At the r²SCAN level, Ca5SeS4 (space group C2/m) shows a cell volume per atom of 23.7 Å3/atom.

According to r²SCAN, AuCr2Se4 (space group Fd-3m) has a cell volume per atom of 21.4 Å3/atom.

According to r²SCAN, Ba2GeF8 (space group C2/m) has a cell volume per atom of 15.3 Å3/atom.

According to r²SCAN, Ba3MgTaNbO9 (space group P3m1) has a cell volume per atom of 13.7 Å3/atom.

At the r²SCAN level, CuCoPtS4 (space group Imma) shows a cell volume per atom of 16.4 Å3/atom.

At the r2SCAN+U level, Gd5Mo2O12 (space group P1) shows a cell volume per atom of 13.8 Å3/atom.

According to r²SCAN, CaTa4O8 (space group Cm) has a cell volume per atom of 12.2 Å3/atom.

According to r2SCAN+rVV10, Sr2SiTe2S2 (space group P21/m) has a cell volume per atom of 28.3 Å3/atom.

According to r²SCAN, thallous tetrafluoroborate (space group Pnma) has a cell volume per atom of 15.4 Å3/atom. When it is measured, the volume is 16.96 Å³/atom (diffraction).

According to r²SCAN, AgCuS (space group Cmcm) has a cell volume per atom of 18.3 Å3/atom. When AgCuS (Cmcm) is measured, the volume is 18.00 Å³/atom (diffraction).

At the r2SCAN+rVV10 level, RbAuUTe3 (space group Cmcm) shows a cell volume per atom of 33.3 Å3/atom.

According to r2SCAN+U, Ce2Br5 (space group P21/m) has a cell volume per atom of 32.8 Å3/atom.